Simulation summary

In2B3N4As (#44), +3% biaxial strain in the (001) plane by rev-vdW-DF2 -> average volume per atom 12.1 A^3/atom
TiCo5 (#8), -0.75% biaxial strain in the (010) plane by MACE-MPA-0 (machine-learned potential) -> energy relative to the unstrained structure 1.188 meV/atom, mean in-plane normal stress in the tension-positive convention -2.126 GPa
Ba6Bi3O2 (#139) by DFT-PBEsol (remark: without LO-TO splitting) -> ω_max(Γ) 301 1/cm
Co4Mn3Fe (#229) by DFT (r2SCAN) -> aggregate shear-wave velocity V_S 3.787 km s⁻¹, Debye temperature Θ_D from the average sound velocity 555.8 K
Hf3V2Se9Te (#156) by hybrid DFT (HSE06) -> theoretical band gap E_g 0.00 eV
HgVS2 (#26), spins alternating (100) planes by v2-sregTM -> mean density of states in a window of roughly ±0.4 eV centred on E_F 0.386 states/eV per atom, largest on-site spin moment 0.683 μ_B
ReCoIn (#107) by DFT (LDA) -> mean density of states in a window of roughly ±0.2 eV centred on E_F 1.129 states/eV per atom, average electron speed at the Fermi level 2.311 10⁵ m/s, Hill-averaged shear modulus G_H 71.73 GPa, E_VRH 193.2 GPa, c11 323.4 GPa, c12 159.0 GPa
BeAg2F4 (#121) by DFT-PBEsol -> enthalpy of formation -1.83 eV atom⁻¹
Ag2CdSiSeTe3 (#39), Cm order with 42% unlike pairs by DFT (r2SCAN) -> average volume per atom 30.0 A^3/atom
C4H10Se (P21), at 1 GPa by HSE06+D3(BJ) -> effective mass of electrons 1.00 mₑ
WTi3Se8 (#187), on the lattice of WMo3Se8 by r2SCAN+D3(BJ) -> average nearest-neighbor distance ⟨d_NN⟩ 2.521 Å, average distance from the Ti site to its 6 nearest neighbors 2.518 Å
C7H4BrNSe (#4) by HSE06+D3 -> average distance from the Se site to its 2 nearest neighbors 1.802 Å
ZnHgSeTe (#25) by DFT-PBEsol -> ρ_calc 6.940 g/cc, average nearest-neighbor distance ⟨d_NN⟩ 2.569 Å, lattice parameter a 4.274 Å, b 4.326 Å, unit-cell parameter c 6.115 Å, average distance from the Zn site to its 4 nearest neighbors 2.557 Å
BaSb3 (P21/c) by DFT (r2SCAN) -> theoretical band gap E_g 0.68 eV
N-niobium pentoxide (#12), -2.4% biaxial strain in the (001) plane by hybrid DFT (HSE06) -> theoretical band gap E_g 3.37 eV; vs measured: unstrained Nb2O5 (orthorhombic T-phase, Pbam): band gap 3.42 eV (powder, UV-vis spectroscopy)
molybdenum ditelluride, sheet by DFT (r2SCAN) -> WF 4.69 eV